Q: What does HSE06 give for Zn4SSe3 (space group Pmm2)?
A: The theoretical Eg (direct) is 2.476 eV and the hole conductivity effective mass (directional harmonic mean) is 0.357 m0.

Task: estimate the PBEsol result for LaSeF (space group P6_3/mmc).
Answer: theoretical Eg (direct) 1.560 eV
As measured, it has a band gap of 2.81 eV (powder, diffuse reflectance).

Task: estimate the r2SCAN+D3(BJ)-ATM result for C3H8ClNO4 (space group P21/c) (at 2 GPa).
Answer: theoretical Eg (direct) 7.165 eV

Q: What does TASK give for Cd3Be2Te5 (space group Imm2)?
A: The theoretical Eg (direct) is 2.611 eV.

Task: estimate the LAK result for 4H-Ge (space group P6_3/mmc) (+1% uniaxial strain along [0001]) (remark: doubtful: the gap is so narrow that the bands may be crossed or inverted).
Answer: theoretical Eg (direct) 0.048 eV

Task: estimate the LDA result for K2YAsO4 (space group P2/m).
Answer: theoretical Eg (direct) 2.060 eV

Q: What does HSE06 give for CaGeTe2 (space group P4/mmm)?
A: The theoretical Eg (direct) is 1.085 eV.

Task: estimate the PBEsol result for YBrClI (space group P-1).
Answer: theoretical Eg (direct) 2.540 eV

Task: estimate the optB86b-vdW result for Ba2SnTe3 (space group C2/c) (+1.5% biaxial strain in the (001) plane).
Answer: theoretical Eg (direct) 1.838 eV

Task: estimate the LDA (VWN) result for chalcopyrite-type CuPN2 (-2.4% uniaxial strain along [001]).
Answer: theoretical Eg (direct) 2.139 eV

Q: What does DD-RSH-CAM give for Y2NiZnO6 (space group R-3)?
A: The theoretical Eg (direct) is 3.650 eV.

Task: estimate the HSE06+D3 result for CO2 (space group P4_2/mnm).
Answer: theoretical Eg (direct) 8.735 eV